Sr2IrRhZn4 [Amm2]; PET-OMAD-S (machine-learned potential); shear modulus (Hill average): 24.01 GPa; Young's modulus (Hill average): 62.33 GPa; Poisson's ratio (Hill average): 0.298; longitudinal speed of sound in a polycrystal: 3.375 km/s; transverse speed of sound in a polycrystal: 1.810 km/s; elastic Debye temperature: 219.0 K
CuAlSiTe4 [I-4]; MACE-MPA-0 (machine-learned potential); shear modulus (Hill average): 17.29 GPa; Young's modulus (Hill average): 44.16 GPa; elastic constant C11: 47.72 GPa; elastic constant C12: 19.20 GPa; elastic constant C13: 28.86 GPa; elastic constant C33: 50.67 GPa
Rh3CoCu6Al2 [Cm]; DFT-r2SCAN; density: 8.907 g/cm³; mean distance to the nearest neighbour: 2.496 Å; lattice constant a: 13.15 Å; lattice constant b: 3.858 Å; lattice constant c: 6.876 Å; β of the conventional cell: 120.9 °
Rb2HgRuF6 [Fm-3m]; DFT-r2SCAN; largest spin moment on one atom: 1.601 μB
UWN4 [P4/mmm], +1% biaxial strain in the (001) plane; SG4; density of states within about 0.2 eV of the Fermi level: 0.417 states/eV per atom; energy relative to the unstrained cell: 4.314 meV/atom; mean in-plane stress, positive in tension: 6.464 GPa
Ca2BiInS5 [Cmc21], at 4 GPa; N12; hole mass (harmonic mean over directions): 0.660 m_e
Sn3Br8 [P2_1/c]; rVV10; calculated smallest direct gap: 0.885 eV
TaNi6Ga [P4/mmm]; DFT-r2SCAN; formation energy: -0.34 eV/atom
C15H7Cl2N4O2 [P2_1/c]; HSE06+D3(BJ) (remark: doubtful: the cell isn't fully relaxed); volume: 11.5 Å³/atom; vs experiment: volume = 11.85 Å³/atom (293 K, diffraction)
MnAl2GeO6 [R3], on the lattice of MnAl2SnO6; DFT-HSE06; bulk modulus: 167 GPa
MnAuZn6 [P4/mmm], in the ferromagnetic phase; DFT-r2SCAN; net magnetic moment: 0.43 μB/atom
Fe7Co2Al3 [C2/m]; DFT-r2SCAN; net magnetic moment: 1.57 μB/atom
TiNbAu8Ag2 [P4/mmm]; DFT-PBEsol (remark: doubtful); largest spin moment on one atom: 0.204 μB
Sc3Pd2GaSn3 [P-6], in the unit cell of Sc3Pd2Al3Ga; DFT-r2SCAN; calculated band gap: 0.00 eV
Ca6Ga2O [Fm-3m]; SevenNet-l3i5 (machine-learned potential); formation energy: -0.84 eV/atom
Pb4ZnSeTe4 [I4/mmm]; DFT-r2SCAN; onset of strong absorption (10 per μm): 1.464 eV; reflectance at 589 nm: 57.06 %; refractive index at 589 nm: 5.558; extinction coefficient at 589 nm: 2.961; refractive index at 193 nm: 1.222; extinction coefficient at 193 nm: 1.350
Ag3P [Pm-3m]; WC (remark: without LO-TO splitting); highest zone-center phonon frequency: 370 cm-1
InGaO3 II, [11-20], [0001] shear strain component = +3.38%; PET-OMAD-S (machine-learned potential); energy relative to the unstrained cell: 3.698 meV/atom; shear stress: 3.042 GPa
Ni2Si [Fm-3m], on the lattice of Pd2Si; DFT-PBEsol (remark: without LO-TO splitting); highest zone-center phonon frequency: 261 cm-1
TaNb2Co2Al7 [Cm], -1.5% strain applied along the [010] axis; PET-OMat-S (machine-learned potential); volume: 15.0 Å³/atom
Mg3N2 [P-3m1], +1.5% (11-20) biaxial strain; MACE-MPA-0 (machine-learned potential); energy relative to the unstrained cell: 3.285 meV/atom; mean in-plane stress, positive in tension: 2.976 GPa
Hf5MnRh4 [P4/mmm]; PET-OMat-S (machine-learned potential); elastic constant C44: 55.91 GPa; Poisson's ratio (Hill average): 0.371; longitudinal speed of sound in a polycrystal: 4.272 km/s; transverse speed of sound in a polycrystal: 1.935 km/s; elastic Debye temperature: 252.5 K
CoPt5 [P4/mmm]; DFT-PBEsol; lowest optical phonon at the zone centre (negative if imaginary): 58.42 cm⁻¹
WFeCo4Al2 [R-3m]; DFT-PBEsol; volume: 11.8 Å³/atom